DFT results

Calculations on B1 RbF with HSEsol yield a calculated lowest direct band-gap energy E_dir of 7.761 eV. In the lab, it shows a band gap of 10.3 eV.

Calculations on tetragonal CuAl2PSe2 in I-4m2, tetragonal with DFT-r2SCAN (remark: doubtful) yield an electron band mass of 0.51 m0.

With PET-MAD-S 1.6 (machine-learned potential), we obtain for monoclinic La3AsS3 in P21/m, monoclinic a mean atomic volume of 29.0 Å³ per atom.

Calculations on γ-TiAl (+1% strain along [001], no Poisson relaxation) with DFT-PBEsol yield a DOS within ~0.2 eV of EF of 0.922 states/eV per atom, a Fermi velocity averaged over the Fermi surface of 3.659 10⁵ m/s, an energy relative to the unstrained structure of 0.946 meV/atom and an axial stress under uniaxial loading (tensile positive) of 1.772 GPa.

With WC, we obtain for monoclinic SrMoWS6 in C2/m, monoclinic a calculated Eg of 0.39 eV.

Calculations on triclinic Cd3HgSeS3 in P1, triclinic with DFT-HSE06 yield an energy relative to the Amm2 ordering of 2.224 meV/atom.

Calculations on hexagonal diamond Si in P63/mmc, hexagonal with AM05 yield a mean atomic volume of 20.1 Å³ per atom. Experiment gives Si (Fd-3m) a volume of 20.02 Å³/atom (298 K, diffraction).

With MS-B86bl, we obtain for tetragonal ScTi2Cr3 in P4/mmm, tetragonal (remark: not the ground state) a DOS within ~0.2 eV of EF of 0.927 states/eV per atom, a DOS spin polarization near EF of -76.02 % and a largest atomic spin magnetic moment of 2.358 μB.